First-principles data

We ran r2SCAN+rVV10 on Cu2 Pb3 Ti3 (P-62m, #189) and found that its density of states within about 0.4 eV of the Fermi level is 0.711 states/eV per atom. When Co3 Ir5 Ru4 (P3m1, #156) is calculated with DFT (PBEsol), the formation energy is 0.07 eV/atom. We ran DFT (PBEsol) on SmCuO2 (R-3m) and found that its volume is 16.1 Å³/atom. Measurements on it find a volume of 16.51 Å³/atom (diffraction). When a Si atom occupying an In lattice site (Si_In) (13-fold site) in Ga1 In8 Sn6 (R-3, #148) (substitution level 1/16) is calculated with DFT (PBEsol), the lattice constant a is 8.387 Å, the lattice constant c is 18.91 Å, the mean distance from the doped site to its 13 nearest neighbours is 3.333 Å and the change in volume per atom is -1.359 %. When a Ge atom occupying a Si lattice site (Ge_Si) in hexagonal Nb5Si3 (substitution level 1/12) is calculated with r2SCAN+SOC (remark: doubtful: it includes the strain energy of another functional's geometry), the substitution energy is 0.32 eV. We ran HSE06 hybrid DFT on a vanadium atom occupying a W lattice site in Cl4 O1 W1 (I4, #79) (substitution level 1/5) and found that its theoretical widest gap near the Fermi level is 1.700 eV, its theoretical gap between filled and empty levels is 0.614 eV, its net spin moment of the cell is 1 μB and its largest spin moment on one atom is 0.220 μB. When B1 Co3 Fe1 Y1 (P6/mmm, #191) is calculated with optB88-vdW, the density of states within about 0.4 eV of the Fermi level is 0.946 states/eV per atom, the spin polarisation near the Fermi level is -30.10 % and the largest spin moment on one atom is 2.499 μB. Experiment gives it an ordered moment of 1.1 μB (for Fe, 300 K, 6i site, neutron diffraction). When a Cu atom occupying a Pt lattice site (Cu_Pt) (4-fold site) in Ge4 Pd1 Pt3 Y2 (C222, #21) (substitution level 1/9) is calculated with r2SCAN meta-GGA, the density of states within about 0.4 eV of the Fermi level is 0.425 states/eV per atom. When a thin film exposing the (110) face of Ga1 Mg1 Ru1 (thickness ~14 Å, In replacing the outermost Ga atoms) is calculated with SG4, the work function is 4.19 eV. When a (010)-oriented orthorhombic BeSiN2 surface (Pna21, #33) (slab thickness = 14.4 Å) is calculated with DFT (PBEsol), the theoretical smallest direct gap is 3.539 eV. We ran BLYP on AlB2-type CrB2 (remark: doubtful: it includes the strain energy of another functional's geometry) and found that its formation energy is -0.19 eV/atom. In experiments on it, the formation enthalpy is -129.8 kJ/mol (hexagonal). We ran v2-sregTM on a (10-10)-oriented Al1 Hf1 Ni1 surface (P-62m, #189) (slab thickness = 17.7 Å) and found that its density of states within about 0.2 eV of the Fermi level is 0.516 states/eV per atom.